First-principles data

compound & symmetry & case & functional & atomic volume [Å3/atom] & experimental value \\
\hline
Te-I & - & - & PBE+D3(BJ) & 32.1 & volume = 33.94 Å³/atom (diffraction) \\
W₂PtNi & #47 & - & DFT-PBEsol & 14.1 & - \\
GeHgSTe & #123 & - & DFT-PBEsol & 23.7 & - \\
CaMg₂Sb₂ & #164 & +1.5% biaxial strain in the (0001) plane & WC & 28.3 & unstrained CaMg2Sb2 (P-3m1): volume = 28.51 Å³/atom (diffraction) \\
Ti & Im-3m & - & DFT-PBE & 17.3 & volume = 17.68 Å³/atom (298 K, diffraction) \\
TiNb4C2N3 & R-3m & at 5 GPa & DFT-PBE & 10.6 & - \\
GaAlAs₂ & #26 & - & PET-MAD-S 1.6 (machine-learned potential) & 22.9 & - \\
LaScY₂O₆ & #156 & - & DFT-PBE & 13.8 & - \\
zinc blende SiGe & - & - & DFT-PBEsol & 21.5 & - \\
LiNbO3-type MgSiO₃ & - & -1.5% uniaxial strain along [0001] & rigid-ion Morse (force field) & 8.8 & unstrained MgSiO3 (Pbca): volume = 10.41 Å³/atom (diffraction) \\
Sc₂AgAl & #216 & - & DFT-PBE & 19.9 & - \\
Sn₄S₅Se₃ & #8 & - & PBE+D3(BJ) & 23.7 & - \\
ZrTa₅C₆ & #164 & -3% biaxial strain in the (0001) plane & DFT-PBE & 11.1 & - \\
stishovite (SiO₂) & #136 & - & CHGNet 0.3.0 (machine-learned potential) & 8.0 & volume = 7.76 Å³/atom (diffraction) \\
HfSi₃O₈ & #12 & - & AM05 & 8.9 & - \\
A-type La₂O₃ & - & +1% uniaxial strain along [1-100] & DFT-PBE & 16.7 & unstrained La2O3 (Ia-3): volume = 18.62 Å³/atom (diffraction) \\
RuCoAl₂ & #4 & - & PET-OMAD-S (machine-learned potential) & 12.7 & - \\
CoFe & Cmmm & - & DFT-PBEsol & 11.0 & CoFe (Pm-3m): volume = 11.66 Å³/atom (diffraction) \\
SnGeTe2 & Pmn21 & - & rVV10 & 32.0 & - \\
Ca₂TiMoO₆ & #123 & - & DFT-PBEsol & 11.6 & - \\
Sn3SiO8 & Immm & - & revPBE & 11.9 & - \\
FeCo3 & Cmmm & - & EAM (force field) & 11.2 & - \\
Mg₃CdF₈ & #65 & - & PET-OMAD-S (machine-learned potential) & 12.0 & - \\
WMo₃ & #166 & - & EAM (force field) & 15.8 & - \\
ZnO & P4/mmm & - & LDA+U & 13.5 & ZnO (P63mc): volume = 11.90 Å³/atom (293 K, diffraction) \\
Ge9Si & I-4m2 & +2.4% biaxial strain in the (001) plane & PET-OMat-S (machine-learned potential) & 24.2 & - \\
InYAl₂N₄ & #111 & +1% biaxial strain in the (110) plane & DFT-PBE & 13.8 & - \\
NaBr2F & P4/mmm & - & PET-MAD-S 1.6 (machine-learned potential) & 23.8 & - \\
PdAg₃ & #139 & -1.5% uniaxial strain along [001] & DFT (LDA) & 15.5 & - \\
Ba₂ZrPbO₆ & #123 & - & DFT-PBE & 15.7 & - \\
delta-Ga₂O₃ & - & - & DFT-PBE & 10.4 & Ga2O3 (C2/m): volume = 10.44 Å³/atom (273 K, diffraction) \\
Li₂Mn₃VO₈ & #166 & - & PET-OMat-S (machine-learned potential) & 10.7 & - \\